DFT results

## TaAlW<sub>2</sub>Mo<sub>2</sub> (I4/mmm)
HSEsol results
calculated VBM–CBM gap: 0.00 eV

## Hg<sub>4</sub>S<sub>2</sub>SeTe (P-4m2)
LDA results
calculated VBM–CBM gap: 0.00 eV

## CrN (I4/mmm), -1% uniaxial strain along [100]
PBEsol results
calculated VBM–CBM gap: 0.00 eV

## La<sub>2</sub>Ni<sub>4</sub>CuSi<sub>3</sub> (P-4m2)
MS1 results
calculated VBM–CBM gap: 0.00 eV

## tetragonal Cr<sub>2</sub>B, -2% (001) biaxial strain
PBEsol results
calculated VBM–CBM gap: 0.00 eV
observed: unstrained Cr2B (tetragonal, I4/mcm): band gap 0 eV (metallic, no gap)

## HBr phase III (Cmc2<sub>1</sub>), +2.4% biaxial strain in (001), no Poisson relaxation
HSE06@PBE results
calculated VBM–CBM gap: 5.92 eV

## GeH<sub>3</sub>Cl (Cmc2<sub>1</sub>), at 1 gigapascals
vdW-DF-C09 results
calculated VBM–CBM gap: 4.62 eV

## Zn2Hg2SSe3 (P3m1), +1.6% biaxial strain in the (0001) plane
PBEsol results
calculated VBM–CBM gap: 0.00 eV

## SrPbLa2CoTe2O12 (R3)
r2SCAN50 results
calculated VBM–CBM gap: 7.24 eV

## WMo3CrC5 (Amm2)
r2SCAN results
calculated VBM–CBM gap: 0.00 eV

## Zr<sub>2</sub>TiS<sub>2</sub>Se<sub>4</sub> (P3m1), -2% (0001) biaxial strain
LDA results
calculated VBM–CBM gap: 0.00 eV

## TiPt2Al4 (R-3m), +1.5% biaxial strain in the (11-20) plane
r2SCAN results
calculated VBM–CBM gap: 0.00 eV

## Ta<sub>2</sub>PdS<sub>6</sub> (C2/m), +1.5% (001) biaxial strain
HISS results
calculated VBM–CBM gap: 0.76 eV
observed: Ta2PdS6 (C2/m): band gap 0.82 eV (nanostructure, 3 layers)

## C<sub>2</sub>H<sub>4</sub>As<sub>4</sub> (Cc)
HSE06+D3(BJ) results
calculated VBM–CBM gap: 2.12 eV

## Pb3SnS4 (Cmmm), at 1.5 GPa
PBE0 results
remark: doubtful: the run may have ended in a false, metastable or unconverged electronic or spin state
calculated VBM–CBM gap: 0.51 eV

## Ti<sub>2</sub>WAl<sub>2</sub> (C2/m)
vdW-DF results
calculated VBM–CBM gap: 0.00 eV

## C<sub>10</sub>H<sub>8</sub>N<sub>2</sub>S<sub>2</sub> (P2<sub>1</sub>/c), at 4 gigapascals
GW (G0W0 from r2SCAN) results
calculated VBM–CBM gap: 4.07 eV

## FePd<sub>2</sub>Se<sub>2</sub> (Ibam), uniaxially strained by -2.4% along [010], zero transverse strain
HSE06 results
calculated VBM–CBM gap: 0.00 eV

## AgMoP<sub>2</sub>S<sub>6</sub> (P2/c)
rev-vdW-DF2 results
remark: doubtful: a missing or small moment may come from starting with too little spin, or none
calculated VBM–CBM gap: 0.00 eV

## CoGaAl (P42/mmc)
M06-SX results
calculated VBM–CBM gap: 0.00 eV

## In2Si2O7 (Fd-3m)
DD-r2SCANH results
calculated VBM–CBM gap: 4.85 eV

## PuSn2 (Cmmm)
HSE06 results
remark: doubtful: it relaxed to a cell whose proportions differ from the given one's by over 8%
calculated VBM–CBM gap: 0.00 eV

## TeAs<sub>2</sub> (P-3m1), [1-100] axis strained uniaxially by -0.75%
HSE06+D3(BJ) results
calculated VBM–CBM gap: 0.00 eV

## W3MoO12 (I4mm)
evGW0@PBEsol results
calculated VBM–CBM gap: 1.38 eV

## Ag<sub>3</sub>InAl<sub>2</sub>Se<sub>6</sub> (I-4)
SG4 results
calculated VBM–CBM gap: 0.72 eV

## C7H5N (Pc)
HSE06+D3 results
calculated VBM–CBM gap: 4.63 eV

## Sc<sub>3</sub>IrRhPb (I4/mmm)
PBEsol results
calculated VBM–CBM gap: 0.00 eV

## LaAg<sub>2</sub>Ga<sub>2</sub> (I4/mmm), constrained to the LaAg<sub>2</sub>Si<sub>2</sub> lattice
LAK results
calculated VBM–CBM gap: 0.00 eV

## Li<sub>5</sub>AsO<sub>5</sub> (C2/m)
HSE06 results
calculated VBM–CBM gap: 4.79 eV

## RuLaBa$_2$O$_6$ (R$\bar{3}$)
HSE06 results
calculated VBM–CBM gap: 2.24 eV

## Ta7In (Cmmm), at 6 GPa
LAK results
calculated VBM–CBM gap: 0.00 eV

## Nb<sub>2</sub>Sn (I4/mmm)
PBEsol results
calculated VBM–CBM gap: 0.00 eV